Computed values

formula & symmetry & system & functional & volume [A^3/atom] & measured \\
\hline
rhombohedral Al$_{3}$AuNb$_{2}$ & R-3m & - & N12 & 15.6 & - \\
orthorhombic carbon dioxide (CO$_{2}$) & Pbcn & at 4 GPa & PET-OMAD-S+D3(BJ) (machine-learned potential) & 11.4 & CO2 (Pa-3) at ambient pressure: volume = 14.82 Å³/atom (150 K, diffraction) \\
orthorhombic C$_{2}$HCl$_{5}$ & Pnma & at 1.5 GPa & r²SCAN+rVV10+SOC & 18.8 & - \\
inverse perovskite GeOSr$_{3}$ & Pnma & (001) biaxial strain, ε = -0.75% & r2SCAN & 25.6 & unstrained GeOSr3 (Pnma): volume = 25.73 Å³/atom (diffraction) \\